Calculated properties

ZrTi3Si2Ge2 in Pm, monoclinic, -1.6% biaxial strain in the (010) plane; MACE-MPA-0 (machine-learned potential); volume per atom 16 A^3/atom
SiGe5N8 in R-3m, rhombohedral; SevenNet-l3i5 (machine-learned potential); volume per atom 10 A^3/atom
SbSBr in Pnma; LDA; volume per atom 24 A^3/atom; vs experiment: volume 26.75 Å³/atom (diffraction)
HfCl4 in P2/c, monoclinic, -0.5% uniaxial strain along [001]; PBE+D3(BJ); volume per atom 27 A^3/atom; vs experiment: unstrained HfCl4 (P2/c): volume 27.35 Å³/atom (diffraction)
hexagonal Ag2O, +4.5% biaxial strain in the (0001) plane; LDA; volume per atom 14 A^3/atom; vs experiment: unstrained Ag2O (Pn-3m): volume 17.98 Å³/atom (diffraction)
SnMgO2 in P4mm, tetragonal; PBE+D3(BJ); volume per atom 17 A^3/atom
zincblende CdS; GGA-PBEsol; volume per atom 25 A^3/atom; vs experiment: volume 24.81 Å³/atom (diffraction)
fcc Pt, at 4.5 GPa; GFN1-xTB (tight binding); volume per atom 17 A^3/atom; vs experiment: Pt (Fm-3m) at ambient pressure: volume 15.09 Å³/atom (diffraction)
Cu2HgSiSe4 in I-4; GGA-PBEsol; volume per atom 22 A^3/atom
SrCaZr2O6 in Imm2, at 10 GPa; LDA; volume per atom 12 A^3/atom
Al2BN3 in P3m1, trigonal, at 6 GPa; r²SCAN; volume per atom 9 A^3/atom
hexagonal LaCl3; SevenNet-0 (machine-learned potential); volume per atom 27 A^3/atom
ZrMo2N3 in P6322, hexagonal, -2.4% biaxial strain in the (11-20) plane; LDA; volume per atom 10 A^3/atom
SiC in R3m, at 6 GPa; GGA-PBEsol; volume per atom 10 A^3/atom; vs experiment: SiC (P3m1) at ambient pressure: volume 10.35 Å³/atom (diffraction)
Ti2GaAl in P4/mmm, tetragonal, +0.75% biaxial strain in the (001) plane; GGA-PBEsol; volume per atom 16 A^3/atom
SiGeCO6 in P2, monoclinic; GGA-PBE; volume per atom 12 A^3/atom
B2 NiAl, -3% biaxial strain in the (110) plane; GGA-PBE; volume per atom 12 A^3/atom; vs experiment: unstrained NiAl (Pm-3m): volume 11.96 Å³/atom (diffraction)
Ca2TiMnO6 in Fm-3m, cubic; SevenNet-l3i5 (machine-learned potential) (remark: not the ground state); volume per atom 11 A^3/atom
Al2AsSb in P-4m2, tetragonal, +3% biaxial strain in the (001) plane; SevenNet-l3i5 (machine-learned potential); volume per atom 28 A^3/atom
KLiTa2O6 in R3m, rhombohedral; GGA-PBE; volume per atom 13 A^3/atom
BaLuV2O6 in Cmmm, orthorhombic; PBE+U; volume per atom 12 A^3/atom
NbVW2 in P2/m; SevenNet-l3i5 (machine-learned potential); volume per atom 16 A^3/atom
Ni4AlAs3 in P-6m2, hexagonal; PET-MAD-S 1.6 (machine-learned potential); volume per atom 14 A^3/atom
Ti2MoCN2 in P-3m1, trigonal, +2.4% uniaxial strain along [1-100]; GGA-PBEsol; volume per atom 10 A^3/atom